First-principles data

Mg3ZnTe4 (space group Pmn21) | r2SCAN+rVV10 | theoretical density: 4.20 g/cm3 | energy relative to the most stable decomposition products: 12 meV per atom | E$_{coh}$ per atom: 3.02 eV/atom
Mg$_{6}$PtHf$_{5}$I$_{36}$ (space group No. 150), (10$\bar{1}$2) surface plane | r2SCAN | surface formation energy: 0.13 J m⁻²
CoRhGe2 (space group Pmn21) | LDA | magnetic moment: 0.00 μB/atom
LiCa$_{4}$B$_{3}$N$_{6}$ (space group No. 229) | r2SCAN+U, at the ground state's structure | estimated depth of the Ce³⁺ 5d level below the conduction band edge: 0.23 eV
CrTa2Re2O15 (space group P-1) | r2SCAN+rVV10 | magnetic moment: 0.00 μB/atom
CsBiO2 (space group C2/c) | HSE06 | computed smallest direct gap: 3.40 eV | computed band gap with SOC: 3.32 eV
AgSbTeO6 (space group P312) | r2SCAN | bulk modulus B$_{0}$: 84 GPa
CuHfRuNb$_{7}$O$_{21}$ (space group No. 1) | r2SCAN | modulus of rigidity: 89 GPa | Young's modulus E: 235 GPa
Zr$_{3}$CuN (space group No. 63), (011) surface plane | r2SCAN | surface formation energy: 1.92 J m⁻²
Pd$_{5}$Te$_{8}$ (space group No. 164) | r2SCAN+rVV10 | theoretical density: 8.17 g/cm3 | E$_{coh}$ per atom: 3.58 eV/atom | density of states at the Fermi level: 0.509 per eV per atom
Al$_{38}$VN$_{39}$ (space group No. 157) | r2SCANh | computed bandgap energy: 2.17 eV
aluminum antimonate (AlSbO$_{4}$) (space group No. 13) | HSE06 | computed bandgap energy: 4.18 eV
2H-copper indium oxide | HSE06 | V/N: 13.7 Å^3/atom; vs measured: CuInO2 (R-3m): volume 13.60 Å³/atom (diffraction)
La$_{2}$AcNi$_{6}$B$_{6}$C$_{3}$ (space group No. 71) | r2SCAN | V/N: 11.9 Å^3/atom
AcNi2As2 (space group Pnma) | r2SCAN | enthalpy of formation: -0.88 eV/atom
Mg$_{2}$N (space group No. 186) | r2SCAN+rVV10 | computed bandgap energy: 0.00 eV
B2 HfRh | r2SCAN, from the Fermi surface | direction-averaged plasma frequency: 7.14 eV
Mg2CrN3 (space group P-1) | r2SCAN | largest atom-resolved magnetic moment: 1.08 μ_B | μ_0M_s: 0.20 T | unsigned degree of spin polarisation at E$_{F}$: 100 % | energy of the lowest non-ferromagnetic order relative to the ferromagnetic state: 69 meV per magnetic atom
BaAu$_{2}$Sn (space group No. 194) | r2SCAN | enthalpy of formation: -0.61 eV/atom
Ti3Pt (space group Pm-3n) | r2SCAN | theoretical density: 8.82 g/cm3 | energy relative to the most stable decomposition products: -117 meV per atom | E$_{coh}$ per atom: 5.63 eV/atom | density of states at the Fermi level: 0.71 per eV per atom
Mn$_{4}$Al$_{4}$Ge (space group No. 129) | r2SCAN | bulk modulus B$_{0}$: 95 GPa
CuZnNiTeO$_{6}$ (space group No. 73) | r2SCAN | bulk modulus B$_{0}$: 163 GPa
HfCoH$_{2}$ (space group No. 63) | r2SCAN | enthalpy of formation: -0.41 eV/atom
Ru$_{16}$Si$_{16}$H (space group No. 139), NM calculation | r2SCAN | theoretical density: 8.56 g/cm3 | E$_{coh}$ per atom: 5.95 eV/atom | density of states at the Fermi level: 0.15 per eV per atom